hexagonal praseodymium(III) oxide, using the r²SCAN-relaxed structure by G0W0@PBE (remark: 4f levels left out) => calculated band gap 5.53 eV; vs expt.: optical gap 3.9 eV (at an unstated temperature, on a single crystal)
PdK$_{2}$Se$_{10}$ (Pbam, No. 55), lattice parameters and atomic positions from r2SCAN+rVV10 by DD-RSH-CAM with r²SCAN's spin-orbit coupling => calculated band gap 1.97 eV